Computed values

formula & symmetry & case & functional & remark & ω$_{max}$(Γ) [cm-1] & expt. \\
\hline
Mg3Cd2Se5 & I-4m2 & on the lattice of Mg3Hg2Se5 & PBEsol & without LO-TO splitting & 310 & - \\
Y$_{3}$InN & Pm$\bar{3}$m, no. 221 & - & r2SCAN & without LO-TO splitting & 404 & - \\
PdSn & P6$_{3}$/mmc, no. 194 & using the AuSn cell parameters & SG4 & without LO-TO splitting & 192 & - \\
HfTiPd2W2 & Imm2 & - & r2SCAN & without LO-TO splitting & 292 & - \\
Cu$_{2}$ZnSiS$_{4}$ & Pmn2$_{1}$, no. 31 & - & r2SCAN & without LO-TO splitting & 516 & - \\
PbO2 & I4/m & - & SevenNet-0+D3(BJ) (machine-learned potential) & without LO-TO splitting & 572 & PbO2 (P42/mnm): highest zone-centre phonon 653 cm⁻¹ (Raman) \\
CdPtSn$_{2}$O$_{6}$ & Cmmm, no. 65 & uniaxial strain ∥ [001]: +1.5% & r2SCAN & without LO-TO splitting & 724 & - \\
MgCd$_{2}$PClI$_{2}$ & Pm, no. 6 & - & r2SCAN & without LO-TO splitting & 356 & - \\
Ca$_{3}$Zn$_{3}$BiP$_{2}$H$_{3}$ & R3, no. 146 & - & r2SCAN & without LO-TO splitting & 1332 & - \\
Ta3WCo2 & Fmm2 & +1.5% biaxial strain in the (001) plane & EAM (force field) & without LO-TO splitting & 300 & - \\
2H-Au & - & uniaxial strain ∥ [11$\bar{2}$0]: +0.5% & SevenNet-0 (machine-learned potential) & without LO-TO splitting & 110 & - \\
Fr$_{4}$Au$_{4}$Se$_{3}$S & Imm2, no. 44 & at 4.5 GPa & r2SCAN & without LO-TO splitting & 343 & - \\
MgCdSeS & Pmm2, no. 25 & -2.25% equibiaxial strain in (001), other strain components zero & PBEsol & without LO-TO splitting & 285 & - \\
Ba$_{3}$AlO$_{4}$F & I4/mcm, no. 140 & - & HSE06 & without LO-TO splitting & 700 & - \\
FrLuSe$_{2}$ & R$\bar{3}$m, no. 166 & (10$\bar{1}$0) in-plane biaxial strain of -0.8% & r2SCAN & without LO-TO splitting & 171 & - \\
CrTiSi$_{3}$C$_{5}$ & P3m1, no. 156 & - & PBEsol & without LO-TO splitting & 814 & - \\